Simulation summary

CuAuI2 (Ibam) by r2SCAN+rVV10 → magnetic moment per atom 0.00 μB per atom
phase II of silver hexacyanocobaltate(III) by HSE06 hybrid DFT → computed smallest direct gap 4.73 eV
FeTiReO7 (R3) by r2SCAN+U → volume per atom 18.6 Å^3/atom
CaLu2HfO6 (Pmc2_1), non-spin-polarized by r2SCAN meta-GGA → ρ_calc 9.38 g/cm3, cohesive energy of the solid 7.02 eV/atom
Ce2Pt3Ge5 (Ibam) by r2SCAN meta-GGA → formation energy from the elements -0.89 eV/atom
YOBr (Cmcm) by r2SCAN+D3 → ρ_calc 4.69 g/cm3, formation energy ΔEcp relative to the most competing phases 16 meV atom⁻¹
CeGa6 (P4/nbm) by DFT (PBE) → magnetic moment per atom 0.00 μB per atom
NiV(OH)6 (R3) by r2SCAN+U+rVV10 → volume per atom 7.4 Å^3/atom
Ni2AsSe (P-6m2) by DFT (PBE) → formation energy from the elements -0.25 eV/atom
BaMnAsF (P4/nmm) by r2SCAN+U → magnetic moment per atom 0.00 μB per atom
AgCuIBr (R3m) by r2SCAN+rVV10 → computed band gap Eg 0.80 eV
strontium metaborate (Aea2) by r2SCAN+rVV10 → ρ_calc 3.40 g/cm3, formation energy ΔEcp relative to the most competing phases 29 meV atom⁻¹, cohesive energy of the solid 6.65 eV/atom
Mn6ZnInC2 (Fm-3m) by r2SCAN meta-GGA → magnetic moment per atom 0.00 μB per atom
WTeO6 (R32) by HSE06 hybrid DFT → computed smallest direct gap 3.30 eV
PBr3Cl6 (P1) by r2SCAN+D4 → ρ_calc 2.52 g/cm3, formation energy ΔEcp relative to the most competing phases 37 meV atom⁻¹
BiBr (C2/m) by HSE06 hybrid DFT → computed band gap Eg 1.14 eV
KVN2 (I-42d) by HSE06 hybrid DFT → computed smallest direct gap 1.82 eV
NiFeS4 (P2_1/c) by r2SCAN meta-GGA → ρ_calc 4.74 g/cm3, formation energy ΔEcp relative to the most competing phases 14 meV atom⁻¹, cohesive energy of the solid 3.98 eV/atom
Li3Ni2O2F3 (I4/mmm) by B3LYP → computed band gap Eg 4.46 eV
Ba2MnUO6 (Fm-3m) by HSE06 hybrid DFT → bandgap calculated with the HSE06 hybrid functional 2.31 eV
BiMnO(AsO4) (P-1) by r2SCAN+U → magnetic moment per atom 0.00 μB per atom
La7Ir2P6 (P-3m1) by DFT (PBEsol) → volume per atom 25.9 Å^3/atom
iron monoaluminide (P4/mmm) by r2SCAN meta-GGA → ρ_calc 5.45 g/cm3, cohesive energy of the solid 4.33 eV/atom, Fermi-level density of states 0.50 per eV per atom [expt.: FeAl (Pm-3m): density 5.56 g/cm³]
Sr2Pt2In (C2/c) by r2SCAN meta-GGA → volume per atom 25.2 Å^3/atom [expt.: volume 24.86 Å³/atom (diffraction)]